Simulation summary

Compound	Space group	Case	Method	Volume [Å³/atom]	experiment
TiHf2SiC4	P3m1	20% unlike-species pairs, P3m1 ordering	HSE06	13.7	-
CdSnSeTe	P63mc	-	rev-vdW-DF2	33.5	-
Ta2Si3C2Ge3	R3m	-	PBEsol	16.0	-
CrRu2MgZn	Pmmn	+0.75% biaxial strain in the (100) plane	r2SCAN	14.1	-
Ag3CuLaSi2	Amm2	-	PBEsol	17.6	-
Lu2SSe2	C2/m	chemically ordered, C2/m	HSE06	26.9	-
In2Lu6O	Fm-3m	-	PBEsol	22.4	-
ordered CdS0.75Te0.25	Cmmm	-	LDA	20.7	-
TiIr4Ta3	P4/mmm	-	SOGGA	15.3	-
Al3Pt2Nb	P4/mmm	-	SCAN	14.8	-
PtNiCu3Al5	P4mm	-	r2SCAN	13.0	-
Rh4VTi3	I4/mmm	-	PBEsol	14.2	-
Ga4In3Sb3As4	R3m	-	PET-OMat-S (machine-learned potential)	29.0	-
Zn2Cu2Sr3As4	P-3m1	+1.2% (0001) biaxial strain	SevenNet-l3i5 (machine-learned potential)	23.2	-
chalcopyrite GaCuTe2	-	-	r2SCAN	27.3	-
ZrPdAuIn	F-43m	-	r2SCAN-L	18.9	-
LiSbS2	Pnma	under 3 GPa	r2SCAN	20.7	-
Mn4MoTi	F-43m	-	MACE-MPA-0 (machine-learned potential)	12.6	-
RhV	Pmma	-	PBEsol	13.2	RhV (P4/mmm): volume = 13.58 Å³/atom (diffraction)
gamma-InSe	R3m	-2.4% (10-10) biaxial strain	rev-vdW-DF2	28.9	-
AlRu2Y3	P4/mmm	-	PBEsol	20.3	-
D022 Al3Nb	-	-2% (110) biaxial strain	LDA	14.8	-
HfAg2Rb2Se4	C222	-	TPSSh	31.0	-
MoZrHf2N2	Amm2	-	r2SCAN	14.6	-